Calculated properties

MS2 predicts that Mo2SSe2Te in P3m1 has a theoretical smallest direct gap of 0.658 eV. AM05 gives BiFeV in No. 216 a volume of 16.7 Å³/atom. When NaF (Fm-3m) is measured, the volume is 12.49 Å³/atom (341 K, diffraction). DFT (r2SCAN) gives rock-salt NaF a volume of 12.0 Å³/atom. DFT (PBE) gives HgCd₂BeTe₄ in No. 6 (remark: without LO-TO splitting) a highest zone-center phonon frequency of 419 cm-1. DFT (PBE) gives Sn3ZnSeTe3 in R3m a volume of 39.5 Å³/atom. DFT (PBEsol) gives a 2D form of C (strained -0.8% along both in-plane axes) (remark: doubtful) a work function of 4.24 eV. MACE-MPA-0 (machine-learned potential) gives Al₈MoTi₃ in No. 38 (remark: without LO-TO splitting) a highest zone-center phonon frequency of 339 cm-1. GFN1-xTB (tight binding) gives TiN in No. 194 (+1% axial strain in the [112̄0] direction) an energy relative to the unstrained cell of 1.098 meV/atom and a uniaxial stress, positive in tension of 3.327 GPa. HSE06@PBE gives Mg4CdHgAs4 in Pm a theoretical band gap of 0.65 eV. DFT (r2SCAN) gives ordered Hf₀.₂₅Ti₀.₇₅Si in No. 47 (under an applied pressure of 7.5 GPa) a lattice constant a of 3.651 Å, a lattice constant b of 3.803 Å, a lattice constant c of 8.293 Å, a density of 6.266 g/cm³, a mean distance to the nearest neighbour of 2.636 Å and a shortest distance from Hf to its first shell of neighbours of 2.636 Å. DFT (PBEsol) predicts that Cd₂NF in No. 166 (+1.5% uniaxial deformation along [0001], cell otherwise fixed) has a density of states within about 0.2 eV of the Fermi level of 0.161 states/eV per atom and a mean Fermi velocity of 2.294 10⁵ m/s. As measured, ZrN (Fm-3m) has a formation enthalpy of -87 kcal/mol (298 K). vdW-DF predicts that rock-salt ZrN in No. 225 (remark: doubtful: it includes the strain energy of another functional's geometry) has a formation energy of -1.92 eV/atom. When unstrained MnSe (P63mc) is measured, the volume is 24.70 Å³/atom (diffraction). PET-OMat-S (machine-learned potential) gives NiAs-type MnSe (-2% (0001) biaxial strain) a volume of 18.3 Å³/atom. DFT (r2SCAN) predicts that ordered Sn₀.₅Ge₀.₅Se₀.₁₂₅Te₀.₈₇₅ in No. 8 (-0.75% (100) biaxial strain) has an energy relative to the unstrained cell of 0.696 meV/atom and a mean in-plane stress, positive in tension of -0.476 GPa. PET-MAD-S 1.6 (machine-learned potential) gives NbMo4 in Fmmm a bulk modulus of 166 GPa. PET-OMat-S (machine-learned potential) gives Cd₃PbSe₂Te₂ in No. 160 a formation energy of -0.39 eV/atom. PBE+D3(BJ) gives 2H-SnS₂ in No. 164 a volume of 22.5 Å³/atom. PBE+D3(BJ) predicts that Al4TeSe2S in P3m1 has a theoretical smallest direct gap of 1.244 eV. DFT (r2SCAN) predicts that CsMnSb in P4/nmm has a net magnetic moment of 0.00 μB/atom. PBE+D3(BJ) predicts that WNbS₄ in No. 187 has a lowest optical phonon at the zone centre (negative if imaginary) of 28.11 cm⁻¹. DFT (PBEsol) gives cubic ZnRbF₃ ((110) plane strained biaxially by +2%, remaining dimensions unchanged) (remark: without LO-TO splitting) a highest zone-center phonon frequency of 346 cm-1. In experiments on BaTiO3 (P4mm), the electronic permittivity is 5.8 (square of refractive index), the refractive index is 2.4 (average) and the size of the birefringence is 0.07 (single crystal). DFT (PBE) predicts that tetragonal BaTiO3 in P4mm has a lowest optical phonon at the zone centre (negative if imaginary) of -129.8 cm⁻¹, a mean electronic relative permittivity of 5.801, a long-wavelength refractive index (mean over directions) of 2.409 and a birefringence (extraordinary less ordinary index) of -0.215. DFT (PBEsol) gives ScInO3 in C2/m (on the lattice of GaInO3) a hole mass (harmonic mean over directions) of 2.167 m_e. DFT (r2SCAN) gives a 2D form of ordered Cd₀.₅Hg₀.₅Br₂ (uniaxial strain εyy = +0.8%, y in-plane and ⊥ shortest lattice vector) an electron affinity of 4.80 eV.